Computed values

When Cu3BiSe4 (I-42m, tetragonal) is calculated with r²SCAN, the formation energy per atom is -0.2 eV per atom. When the SnSb2Te4(0001) surface (R-3m, rhombohedral) is calculated with r²SCAN, the surface energy is 0.0 J/m². We ran r²SCAN on NiAl2 (Fm-3m) and found that its formation energy per atom is -0.4 eV per atom. When a neutral germanium monovacancy (V_Ge) in Be3GeTe5 (P1, triclinic) is calculated with r2SCAN+rVV10, the net moment change per monovacancy (ΔM_vac) is 0.00 μB. When MgPtO4H2 (P6_3/m, hexagonal) is calculated with r²SCAN, the bulk modulus B is 56 GPa. When Al3CrO6 (R3) is calculated with r2SCAN+U, the shear modulus of elasticity is 152 GPa and the Young's modulus (Y) is 379 GPa. When Cu2CdSiSe4 (P-42m) is calculated with r2SCAN+rVV10, the crystallographic density Dx is 5.46 g/cc, the energy relative to competing phases is 41 meV per atom and the cohesion energy is 3.57 eV per atom. When La2SiO4Se (Pbcm) is calculated with r2SCAN+rVV10, the magnetic moment is 0.0 Bohr magnetons per atom. Experiment gives SnNi (P63/mmc) a volume of 18.18 Å³/atom (diffraction). When SnNi (P2_13, cubic) (ISPIN = 1) is calculated with r²SCAN, the cell volume per atom is 16 Å^3/atom. When CaAg2Te2 (P-3m1) is calculated with r2SCAN+rVV10, the calculated VBM–CBM gap is 1.4 eV. When scheelite-type HfSiO4 (I4_1/a, tetragonal) is calculated with r²SCAN, the magnetic moment is 0.0 Bohr magnetons per atom. We ran r²SCAN on Cu2Ta2Hf2Ge2Si4SeS (P4mm, tetragonal) and found that its formation energy per atom is -0.6 eV per atom. We ran r²SCAN on Pd3SrO6 (Cmmm, orthorhombic) and found that its shear modulus of elasticity is 64 GPa and its Young's modulus (Y) is 170 GPa. When KHf12B16Bi7 (Pm, monoclinic) is calculated with a learned potential, on slabs that it relaxed and DFT didn't, the area-weighted surface energy of the Wulff shape (MLIP-relaxed slabs, no DFT relaxation) is 0.52 J/m², the fractional contribution of the dominant facet family to the Wulff surface area, using MLFF-relaxed rather than DFT-relaxed slabs is 80 %, the flatness of the equilibrium crystal shape from slabs relaxed with a machine-learning potential rather than DFT is 7.75, the Wulff shape elongation (MLIP-relaxed slabs, no DFT relaxation) is 1.01 and the equilibrium morphology sphericity (slabs optimised by ML potential, not by DFT) is 0.50. When the (010) surface of MgAl2SiP4 (Pmn21) (against: water) is calculated with band alignment (HSE06, as a correction to r2SCAN+rVV10) (remark: about 0.3 eV more on a face of like energy), the height of the HSE06 conduction band edge above the water reduction level at pH 7 is 0.47 eV. We ran r2SCAN+rVV10 on Sc2HgS4 (Fd-3m, cubic) and found that its crystallographic density Dx is 4.48 g/cc, its energy relative to competing phases is -6 meV per atom and its cohesion energy is 4.72 eV per atom. We ran r2SCAN+rVV10 on LiMg2AlTe4 (I-42m) and found that its formation energy per atom is -0.9 eV per atom. When Sc2Te3 (C2/m) (no spin) is calculated with r2SCAN+rVV10, the formation energy per atom is -1.4 eV per atom. When Al47Mo7Ti10 (Pmmm, orthorhombic) is calculated with r²SCAN, the crystallographic density Dx is 4.11 g/cc, the energy relative to competing phases is 30 meV per atom, the cohesion energy is 4.37 eV per atom and the N(EF) is 0.39 per eV per atom. We ran r2SCAN+rVV10 on In3Se4S (P3m1, trigonal) and found that its formation energy per atom is -0.5 eV per atom. We ran r2SCAN+rVV10 on Al2SrSi3S10 (P4/mcc, tetragonal) and found that its bulk modulus B is 24 GPa. When the (102) surface of Pt11Ge6 (Amm2) is calculated with GGA-PBEsol, the surface energy is 1.4 J/m². We ran r²SCAN on CsYSc4Zr2N8 (R-3m) and found that its crystallographic density Dx is 5.41 g/cc, its energy relative to competing phases is 51 meV per atom and its cohesion energy is 6.25 eV per atom. We ran r²SCAN on YRbTeSe (R3m, rhombohedral) and found that its cell volume per atom is 34 Å^3/atom.